Calculated properties

1. tetragonal Co5Ga4Ge (P4/mmm): r²SCAN (remark: doubtful; without LO-TO splitting) highest optical phonon frequency at Γ 257 1/cm
2. Pt2CuZn (I4/mmm): PET-MAD-S 1.6 (machine-learned potential) (remark: without LO-TO splitting) highest optical phonon frequency at Γ 215 1/cm
3. Tl5F3Br2 (C2/m): PET-MAD-S 1.6 (machine-learned potential) (remark: without LO-TO splitting) highest optical phonon frequency at Γ 242 1/cm
4. Cu5Sb (C2/m): GGA-PBEsol (remark: without LO-TO splitting) highest optical phonon frequency at Γ 215 1/cm
5. Ta6Mo5Co (Immm): GGA-PBEsol (remark: without LO-TO splitting) highest optical phonon frequency at Γ 258 1/cm
6. monoclinic Pb4Se4SnTe (Cm): PET-OMat-S (machine-learned potential) (remark: without LO-TO splitting) highest optical phonon frequency at Γ 150 1/cm
7. cubic GaNiPdSc (F-43m): GGA-PBEsol (remark: without LO-TO splitting) highest optical phonon frequency at Γ 254 1/cm
8. NaAgC2 (P4/mmm): GGA-PBEsol (remark: without LO-TO splitting) highest optical phonon frequency at Γ 1987 1/cm [measured: highest zone-centre phonon = 1965 cm⁻¹ (powder, Raman)]
9. Ta4Pt (I4/m): EAM (force field) (remark: without LO-TO splitting) highest optical phonon frequency at Γ 156 1/cm
10. monoclinic ordered Cd0.6Hg0.4Se0.4Te0.6 (Cm): Stillinger-Weber (force field) (remark: without LO-TO splitting) highest optical phonon frequency at Γ 228 1/cm
11. SnCoGe (F-43m): MACE-MPA-0 (machine-learned potential) (remark: without LO-TO splitting) highest optical phonon frequency at Γ 194 1/cm
12. Ti5Ir6Zn (Immm): PET-OMat-S (machine-learned potential) (remark: without LO-TO splitting) highest optical phonon frequency at Γ 300 1/cm
13. TaMoFe4 (P-3m1): PET-OMat-S (machine-learned potential) (remark: without LO-TO splitting) highest optical phonon frequency at Γ 355 1/cm
14. trigonal AgAl3Ti2 (P3m1): GGA-PBEsol (remark: without LO-TO splitting) highest optical phonon frequency at Γ 329 1/cm
15. SrMoNiP2 (I-4m2): r²SCAN (remark: without LO-TO splitting) highest optical phonon frequency at Γ 418 1/cm
16. tetragonal Ga5MoSc2 (I4mm): GGA-PBEsol (remark: without LO-TO splitting) highest optical phonon frequency at Γ 302 1/cm